HgAuNi₆ (P6̄m2), under biaxial strain of +1.5% in the (112̄0) plane by PBEsol → lattice parameter a 5.240 Å, cell parameter along the c axis 4.279 Å, density ρ 12.42 g/cm^3, average distance from each atom to its closest neighbor 2.491 Å, minimum distance from Ni to its nearest neighbors 2.435 Å, largest Ni–ligand distance in the first coordination shell 2.805 Å
Ag₄TeO₅ (P1̄), under biaxial strain of +1% in the (010) plane by PBEsol → lattice parameter a 6.075 Å, b-axis lattice constant 6.234 Å, cell parameter along the c axis 8.522 Å, density ρ 7.606 g/cm^3, average distance from each atom to its closest neighbor 2.060 Å, minimum distance from Ag to its nearest neighbors 2.078 Å
AuSbF₄ (Cmmm) by r²SCAN+D3(BJ) → lattice parameter a 7.395 Å, b-axis lattice constant 7.944 Å, cell parameter along the c axis 3.646 Å, density ρ 6.120 g/cm^3, average distance from each atom to its closest neighbor 2.216 Å
KCsClI (R3m) by PBE → lattice parameter a 5.000 Å, cell parameter along the c axis 25.02 Å, density ρ 3.075 g/cm^3, average distance from each atom to its closest neighbor 3.447 Å, minimum distance from K to its nearest neighbors 3.347 Å, largest K–ligand distance in the first coordination shell 3.561 Å
CdSbBiS (P4/nmm), at 3 GPa by r2SCAN → lattice parameter a 4.584 Å, cell parameter along the c axis 9.428 Å, density ρ 7.966 g/cm^3, average distance from each atom to its closest neighbor 2.837 Å, ⟨d⟩ from the Cd site to its 4 NNs 3.003 Å
β-germanium(IV) nitride, uniaxially strained by -0.8% along [0001] by PBE → lattice parameter a 8.142 Å, cell parameter along the c axis 3.089 Å, density ρ 5.129 g/cm^3, average distance from each atom to its closest neighbor 1.850 Å, minimum distance from N to its nearest neighbors 1.850 Å, largest N–ligand distance in the first coordination shell 1.864 Å; vs experimental value: unstrained Ge3N4 (hexagonal): density = 5.25 g/cm³ (powder, 298 K); unstrained Ge3N4 (β, P63/m): a = 8.028, c = 3.077 Å
cubic LaCoO3 (Pm-3m), at 7.5 GPa by r2SCAN → lattice parameter a 3.769 Å, density ρ 7.622 g/cm^3, average distance from each atom to its closest neighbor 2.041 Å, minimum distance from Co to its nearest neighbors 1.885 Å, largest Co–ligand distance in the first coordination shell 1.885 Å, volumetric change -3.371 %; vs experimental value: LaCoO3 (Pm-3m) at ambient pressure: a = 3.82 Å (diffraction); LaCoO3 (perovskite, R-3c) at ambient pressure: density = 7.3 g/cm³ (from unit-cell volume)
Al₂ZnSiO₆ (P3̄m1), external pressure of 3 GPa by PBE+D3(BJ) → lattice parameter a 2.900 Å, cell parameter along the c axis 13.60 Å, density ρ 4.081 g/cm^3, average distance from each atom to its closest neighbor 1.805 Å, minimum distance from Si to its nearest neighbors 1.876 Å, largest Si–ligand distance in the first coordination shell 1.876 Å
RuGe (Pm3̄m) by PBE → lattice parameter a 3.036 Å, density ρ 10.30 g/cm^3, average distance from each atom to its closest neighbor 2.629 Å
AgH₄AsO₄ (P2/m) by PBE+D3(BJ) → lattice parameter a 4.488 Å, b-axis lattice constant 3.403 Å, cell parameter along the c axis 6.525 Å, density ρ 4.180 g/cm^3, average distance from each atom to its closest neighbor 1.242 Å, angle β between the conventional lattice vectors a and c 90.17 degrees
ordered Sn₀.₃Si₀.₂Ge₀.₅ (R3m), uniaxially strained by +0.8% along [0001] by PBE → lattice parameter a 4.213 Å, cell parameter along the c axis 52.35 Å, density ρ 4.800 g/cm^3, average distance from each atom to its closest neighbor 2.547 Å, minimum distance from Si to its nearest neighbors 2.449 Å, largest Si–ligand distance in the first coordination shell 2.647 Å
SnRhLa (P6̄2m) by PBEsol → lattice parameter a 7.411 Å, cell parameter along the c axis 4.211 Å, density ρ 8.967 g/cm^3, average distance from each atom to its closest neighbor 2.892 Å; vs experimental value: a = 7.487, c = 4.222 Å (powder X-ray diffraction)